Calculated properties

TaSi3C4 (space group P3m1)
functional: PET-OMat-S (machine-learned potential)
shear modulus (Hill average): 115.1 GPa
Young's modulus (Hill average): 289.5 GPa
elastic constant C11: 398.8 GPa
elastic constant C12: 108.7 GPa
elastic constant C13: 80.87 GPa
elastic constant C33: 452.6 GPa

cuprite Cu2O, under uniaxial strain of +3% in the [111] direction, other dimensions fixed
functional: DFT (PBEsol)
remark: without LO-TO splitting
highest zone-center phonon frequency: 632 cm-1
experimental value: unstrained Cu2O (Pn-3m): highest zone-centre phonon = 79 meV (Γ4- (Γ15-) mode)

LaScGaN3 (space group P3m1)
functional: PET-OMat-S (machine-learned potential)
formation energy: -0.96 eV/atom

ZrNbF6 (space group Fm-3m)
functional: DFT (r2SCAN)
volume: 18.0 Å³/atom

cobalt palladium silicide (CoPdSi2) (space group P2_1, no. 4), -1.5% strain applied along the [010] axis
functional: PET-OMat-S (machine-learned potential)
energy relative to the unstrained cell: 1.085 meV/atom
uniaxial stress, positive in tension: -1.976 GPa

Al2SiO5 (space group C2/c, no. 15)
functional: r2SCAN+D3(BJ)
remark: doubtful: it includes the strain energy of another functional's geometry
formation energy: -3.22 eV/atom
experimental value: Al2SiO5 (sillimanite, Pnma): formation enthalpy = -2587.8 kJ/mol, or -3.3525 eV/atom (298 K)

In2ZnF4 (space group I4/mmm)
functional: r2SCAN+rVV10
remark: doubtful: it includes the strain energy of another functional's geometry
formation energy: -2.09 eV/atom

Nb5Si3 (space group P63/mcm), at 2 GPa
functional: PET-OMAD-S (machine-learned potential)
volume: 15.8 Å³/atom
experimental value: Nb5Si3 (I4/mcm) at ambient pressure: volume = 15.91 Å³/atom (diffraction)

scandium indium nitride (ScInN2) (space group P4/mmm, no. 123), +0.5% strain applied along the [001] axis
functional: DFT (LDA)
mean transverse strain: -0.131 %

CdCl2-type NiCl2, at 4.5 GPa
functional: PET-OMat-S+D3(BJ) (machine-learned potential)
remark: without LO-TO splitting
highest zone-center phonon frequency: 298 cm-1

intermetallic Li2Ce (space group Fd-3m, no. 227)
functional: SevenNet-l3i5 (machine-learned potential)
formation energy: 0.23 eV/atom

intermetallic NbW2 (space group I4/mmm, no. 139), (001) biaxial strain, ε = -0.8%
functional: PET-MAD-S 1.6 (machine-learned potential)
energy relative to the unstrained cell: 2.291 meV/atom
mean in-plane stress, positive in tension: -2.787 GPa

PbSrHfTiO6 (space group F-43m, no. 216)
functional: DFT (PBE)
lowest optical phonon at the zone centre (negative if imaginary): -120.4 cm⁻¹
mean electronic relative permittivity: 6.270

rutile VO2 (space group P42/mnm), +2% uniaxial strain along [100]
functional: DFT (PBE)
density of states within about 0.2 eV of the Fermi level: 0.466 states/eV per atom
spin polarisation near the Fermi level: 96.96 %
largest spin moment on one atom: 1.175 μB

Ta3Hf4VSi8 (space group Pmm2)
functional: PET-OMat-S (machine-learned potential)
lowest optical phonon at the zone centre (negative if imaginary): -58.84 cm⁻¹

half-Heusler DyPtBi
functional: DFT (PBE)
volume: 26.0 Å³/atom

face-centered cubic Pd
functional: DFT (PBEsol)
volume: 14.6 Å³/atom
experimental value: volume = 14.75 Å³/atom (diffraction)

TaWS2Se2 (space group P3m1, no. 156)
functional: DFT (LDA)
density of states within about 0.4 eV of the Fermi level: 0.347 states/eV per atom

copper iron vanadium oxide (CuFeV2O7) (space group C2, no. 5)
functional: DFT (PBEsol)
density of states within about 0.4 eV of the Fermi level: 0.470 states/eV per atom
spin polarisation near the Fermi level: -49.78 %
largest spin moment on one atom: 3.770 μB

intermetallic Mn2Ag4GaSn (space group R-3m, no. 166)
functional: PET-OMat-S (machine-learned potential)
formation energy: 0.12 eV/atom

ScYN2 (space group C2/m)
functional: PET-OMat-S (machine-learned potential)
lowest optical phonon at the zone centre (negative if imaginary): 107.5 cm⁻¹

Fe2NiPtB4 (space group Pm), -2% biaxial strain in the (001) plane
functional: SevenNet-l3i5 (machine-learned potential)
volume: 8.8 Å³/atom

Co4GeSn (space group P-6m2), at 7.5 GPa
functional: DFT (PBEsol)
calculated band gap: 0.00 eV

zinc selenide (ZnSe) (space group P6_3mc, no. 186), in the ZnS lattice
functional: DFT (PBE)
hole mass (harmonic mean over directions): 0.279 m_e
experimental value: unstrained ZnSe (F-43m): hole mass = 0.6 m_e (density-of-states)